Calculated properties

DFT (LDA) predicts that tetragonal BiOCl (P4/nmm) (at 4 GPa) has a volume per atom of 16.8 Å3/atom. Experiment gives BiOCl (P4/nmm) at ambient pressure a volume of 18.59 Å³/atom (diffraction).

revPBE gives Pt (platinum) a volume per atom of 15.9 Å3/atom. In experiments on it, the volume is 15.09 Å³/atom (diffraction).

rev-vdW-DF2 predicts that TiPtSe4 (C2/m) has a volume per atom of 21.8 Å3/atom.

DFT (PBE) gives Hg3Pb3STe5 (Pmmm, No. 47) a volume per atom of 31.1 Å3/atom.

SevenNet-l3i5 (machine-learned potential) predicts that Hf2Ti3Mo3N8 (Pm) (at 5 GPa) has a volume per atom of 10.5 Å3/atom.

vdW-DF-C09 gives GeZnO2 (P3m1, No. 156) a volume per atom of 14.0 Å3/atom.

DFT (r2SCAN) predicts that Co3TaTi2 (Cm, No. 8) has a volume per atom of 13.4 Å3/atom.

SevenNet-0+D3(BJ) (machine-learned potential) gives alpha-silicon nitride (-1.2% biaxial strain in the (0001) plane) a volume per atom of 10.3 Å3/atom. As measured, unstrained Si3N4 (P31c) has a volume of 10.49 Å³/atom (diffraction).

DFT (PBE) gives VTaN2 (Pmm2, No. 25) (-1% uniaxial strain along [100]) a volume per atom of 9.8 Å3/atom.

DFT (PBE) gives W3Ta2Ti (P2/m, No. 10) a volume per atom of 16.8 Å3/atom.

DFT (PBEsol) predicts that PtFe5Mn2 (Amm2, No. 38) has a volume per atom of 11.6 Å3/atom.

DFT (r2SCAN) predicts that NbP (niobium phosphide) (P63/mmc, No. 194) has a volume per atom of 19.2 Å3/atom.

DFT (LDA) predicts that bulk Janus 3R-MoSSe (at 3 GPa) has a volume per atom of 17.3 Å3/atom.

DFT (PBE) predicts that Zr2CN (Imma) has a volume per atom of 12.6 Å3/atom.

DFT (PBEsol) gives Zn2CdO3 (P3m1, No. 156) a volume per atom of 13.2 Å3/atom.

PET-OMat-S (machine-learned potential) gives CdPbSe2 (P3m1, No. 156) a volume per atom of 34.9 Å3/atom.

PET-OMat-S (machine-learned potential) predicts that MnK6O4 (P63mc, No. 186) has a volume per atom of 19.9 Å3/atom.

DFT (PBEsol) predicts that cubic lanthanum aluminate (Pm-3m, No. 221) has a volume per atom of 10.7 Å3/atom. Experiment gives it a volume of 11.08 Å³/atom (diffraction).

bond-order (force field) gives Cd3Se2Te (P3m1, No. 156) (+1.5% uniaxial strain along [0001]) a volume per atom of 29.7 Å3/atom.

DFT (LDA) predicts that Mo2Se3Te (P3m1) (-0.5% uniaxial strain along [11-20]) has a volume per atom of 20.5 Å3/atom.

GFN1-xTB (tight binding) gives Al8P7As (Pmm2) (+2% uniaxial strain along [010]) a volume per atom of 21.7 Å3/atom.

DFT (PBE) gives Ag2BaSe2 (I4/mmm, No. 139) (+2% biaxial strain in the (001) plane) a volume per atom of 26.1 Å3/atom.

PET-OMAD-S (machine-learned potential) gives GaK2BO4 (F-43m, No. 216) a volume per atom of 13.5 Å3/atom.

AM05 gives Bi7Sb (R3m, No. 160) a volume per atom of 34.4 Å3/atom.

RPBE gives cubic perovskite YAlO3 (Pm-3m) a volume per atom of 10.4 Å3/atom. In the lab, YAlO3 (P63/mmc) shows a volume of 12.34 Å³/atom (diffraction).

DFT (PBEsol) predicts that ZrTa4C5 (R-3m) has a volume per atom of 11.2 Å3/atom.

DFT (r2SCAN) gives Cu5Mo (Cm, No. 8) a volume per atom of 12.4 Å3/atom.

DFT (PBEsol) predicts that Ni2RuCoGe4 (Pm, No. 6) has a volume per atom of 13.4 Å3/atom.

SevenNet-0 (machine-learned potential) gives ZnAg2Li4Ge (R3m, No. 160) (+0.75% uniaxial strain along [0001]) a volume per atom of 15.9 Å3/atom.

rev-vdW-DF2 predicts that InGaSbCl (P3m1) (at 1 GPa) has a volume per atom of 27.5 Å3/atom.

DFT (PBEsol) gives NbTaAlYO8 (P2, No. 3) (+1% uniaxial strain along [010]) a volume per atom of 11.4 Å3/atom.

MACE-MPA-0 (machine-learned potential) predicts that In2GaAlO4 (P-31m) has a volume per atom of 12.9 Å3/atom.